DFT results

[r2SCAN meta-GGA] Zr5Hg2In(114) surface [I4/mmm, #139]: electron work function = 4.13 eV
[r2SCAN meta-GGA] Ti2GeSi(011) surface [P2_1/m, #11]: electron work function = 4.07 eV
[r2SCAN meta-GGA] chalcopyrite cadmium tin arsenide(103) surface: E_surf = 0.60 J/m²
[r2SCAN meta-GGA] Tb2Ag2Zn15 [R-3m, #166]: average volume per atom = 15.8 Å^3/atom
[r2SCAN meta-GGA] Sc2Mg2Cu [I4/mmm]: minimum anti-site pair energy = 0.66 eV
[r2SCAN meta-GGA] Pd5AlP(112) surface [P4/mmm, #123]: electron work function = 4.82 eV
[DD-r2SCANH with spin-orbit coupling] Ba5OS4 [I4, #79]: excess of the smallest direct bandgap over the fundamental bandgap at the DD-r2SCANH level = 0.05 eV
[r2SCAN+rVV10] Mg2Zn11 [Pm-3, #200]: enthalpy of formation = -0.08 eV per atom; vs experiment: formation enthalpy -116.5 kJ/mol (298 K, acid solution calorimetry)
[r2SCAN meta-GGA] sodalite-type Sr4Al6O12S(110) surface: E_surf = 1.27 J/m²
[r2SCAN meta-GGA] CuGeAsS(100) surface [Pmn2_1, #31] (remark: on (100), next to As and Ge): adsorption energy ΔE_ads of H2 dissociated into neighboring fragments, calculated with r2SCAN = -0.66 eV
[an optimally tuned hybrid (PBE-based, with a spin-orbit correction)] BaYCuTe3 [Cmcm]: calculated band gap indirectness (E_dir − Eg) from the optimally tuned hybrid = 0.41 eV
[r2SCAN meta-GGA] CuAlSnSe4 [I-4]: enthalpy of formation = -0.60 eV per atom
[derived from HSE06, and from the study of doping limits (r2SCAN, against HSE06's band edges)] MgIn2N2 [R-3m, #166]: energy span from the hole-doping limit to the electron-doping limit = 1.28 eV
[r2SCAN meta-GGA] zirconium dodecaboride [Fm-3m, #225]: average volume per atom = 7.8 Å^3/atom; vs experiment: volume 7.82 Å³/atom (293 K, diffraction)
[HSE06 hybrid DFT] ScAsTe [Pnma, #62]: calculated Eg^dir = 0.60 eV, bandgap calculated with spin–orbit coupling (SOC) = 0.46 eV
[r2SCAN meta-GGA] Ga2TeS2 [Cc, #9]: theoretical density = 4.39 g/cm^3, energy above the convex hull of competing phases = 76 meV/atom, cohesive energy = 3.38 eV per atom
[r2SCAN meta-GGA] CuPdSe2 [Pmna, #53], neutral vacant Se site (VSe), in the selenium-rich limit: E_f = 2.40 eV
[r2SCAN meta-GGA] Mn3Ru2Si3 [P6_3/mcm, #193]: magnetic moment = 0.00 μ_B/atom
[QSGW] HgCdTeSe [R3m]: calculated Eg = 0.66 eV
[an optimally tuned hybrid (PBE-based, with a spin-orbit correction)] AgScW2O8 [P2/c, #13]: calculated band gap indirectness (E_dir − Eg) from the optimally tuned hybrid = 0.28 eV
[r2SCAN meta-GGA] DyHf4Ru5 [R-3m]: enthalpy of formation = -0.77 eV per atom
[DFT-LDA] copper cadmium tin selenide [I-42m, #121]: shear modulus of elasticity = 23 GPa, elastic modulus = 63 GPa
[r2SCAN meta-GGA] titanium monoxide(100) surface [Fm-3m, #225]: electron work function = 1.87 eV; vs experiment: TiO (phase not stated): work function 4.7 eV (photoemission spectroscopy)
[HSE06 with spin-orbit coupling where it matters, over all directions] pseudobrookite Sc2TiO5: average electron effective mass = 4.06 m₀